Simulation summary

We ran PBEsol+SOC on Ba2ErPO6 in Fm-3m, no. 225 and found that its net magnetic moment is 0.3 μB per atom. When the vanadium gallium fluoride VGaF6 in R-3, no. 148 (under biaxial strain of +2.25% in the (0001) plane) is calculated with HSE06, the net magnetic moment is 0.2 μB per atom. We ran vdW-DF-cx on VPt3 in Pm-3m (remark: doubtful) and found that its net magnetic moment is 0.3 μB per atom. As measured, it has a saturation moment per atom of 0.025 μB (4.2 K, high-field magnetization to 150 kOe). When the V-Fe compound VFe in P21/m, no. 11 is calculated with LDA (remark: not the ground state), the net magnetic moment is 0.6 μB per atom. In the lab, VFe (Pm-3m) shows a saturation moment per atom of 0.41 μB (saturation magnetisation). When ZrTiMn4 in F-43m is calculated with LDA, the net magnetic moment is 0.0 μB per atom. We ran LAK on the potassium lanthanum ruthenium oxide KLa2RuO6 in C2/m, no. 12 (remark: not the ground state) and found that its net magnetic moment is 0.3 μB per atom. We ran LDA on PtNO2F6 in Cmmm, no. 65 (at a pressure of 2 GPa) and found that its net magnetic moment is 0.1 μB per atom. When the manganese iron germanide Mn2FeGe3 in Cmmm, no. 65 is calculated with PBEsol, the net magnetic moment is 0.9 μB per atom. When Ta2Mo2Se5Te3 in P3m1, no. 156 is calculated with mTASK, the net magnetic moment is 0.2 μB per atom. We ran mBEEF on the barium vanadium nickel antimonide BaVNiSb2 in I-4m2, no. 119 and found that its net magnetic moment is 0.3 μB per atom. When the Mn-Co-Ru-Sn compound Mn2Co3RuSn2 in Fmmm, no. 69 is calculated with PBEsol, the net magnetic moment is 1.1 μB per atom. We ran mTASK on MnAlF5 in Immm and found that its net magnetic moment is 0.7 μB per atom. When 1T-CrS2 is calculated with HSE06, the net magnetic moment is 0.7 μB per atom. We ran LDA (VWN) on NiN in F-43m (on the lattice of MnN) and found that its net magnetic moment is 0.0 μB per atom. We ran PBEsol+SOC on the gadolinium tin carbide GdSnC in P4/nmm, no. 129 and found that its net magnetic moment is 2.2 μB per atom. We ran r²SCAN+SOC on B2 ScCo and found that its net magnetic moment is 0.1 μB per atom. When the Y-Co-Ga compound Y3Co2Ga in P4/mmm, no. 123 (-2.25% biaxial strain in (001), no Poisson relaxation) is calculated with PBEsol (remark: doubtful), the net magnetic moment is 0.1 μB per atom. We ran HSE03 on the lanthanum manganese iron germanide LaMnFeGe2 in I-4m2, no. 119 (cell parameters taken from LaMnFeSi2) and found that its net magnetic moment is 1.4 μB per atom. When Fr2CsCuF6 in Fm-3m (on the lattice of Fr2CsAgF6) is calculated with HSE06, the net magnetic moment is 0.2 μB per atom. We ran mBEEF on the molybdenum chloride MoCl3 in R-3c, no. 167 (remark: not the ground state) and found that its net magnetic moment is 0.8 μB per atom. When Nb2MnVPt4 in Cmmm is calculated with HSE06, the net magnetic moment is 0.6 μB per atom. When the Mn-Ag compound MnAg2 in P4/nmm, no. 129 (cell parameters taken from TiAg2) is calculated with optB88-vdW, the net magnetic moment is 1.2 μB per atom. We ran optB88-vdW+SOC on the lithium ruthenium fluoride LiRuF6 in P312, no. 149 (under biaxial strain of +2.4% in the (0001) plane) and found that its net magnetic moment is 0.4 μB per atom. We ran HSE06 on the cesium nickel fluoride Cs2NiF5 in P4/mmm, no. 123 (-1.2% [001] uniaxial strain) and found that its net magnetic moment is 0.0 μB per atom. We ran PBEsol+SOC on ReTiMo2Te8 in Pmm2 and found that its net magnetic moment is 0.0 μB per atom. When Heusler NbCo2Al in Fm-3m, no. 225 (under biaxial strain of -0.8% in the (001) plane) is calculated with PBEsol, the net magnetic moment is 0.5 μB per atom. In experiments on unstrained NbCo2Al (L2_1, Fm-3m), the saturation moment per atom is 0.338 μB. When CrAlH6 in R-3 is calculated with PBEsol+SOC, the net magnetic moment is 0.4 μB per atom. We ran optB86b-vdW on the lead chromium fluoride PbCrF6 in R-3, no. 148 and found that its net magnetic moment is 0.2 μB per atom. When MoZr2Se3Te3 in Cm, no. 8 is calculated with PBEsol+SOC (remark: not the ground state), the net magnetic moment is 0.2 μB per atom. We ran PBEsol on tetragonal Fe2B and found that its net magnetic moment is 1.1 μB per atom. In the lab, Fe2B (I4/mcm) shows a saturation moment per atom of 1.27 μB (CuAl2 type). When the Mn-Fe-Ni compound MnFe2Ni in R-3m, no. 166 is calculated with rev-vdW-DF2, the net magnetic moment is 2.2 μB per atom. We ran rev-vdW-DF2 on the Sc-Co-Ni compound Sc3CoNi2 in P4/mmm, no. 123 and found that its net magnetic moment is 0.0 μB per atom.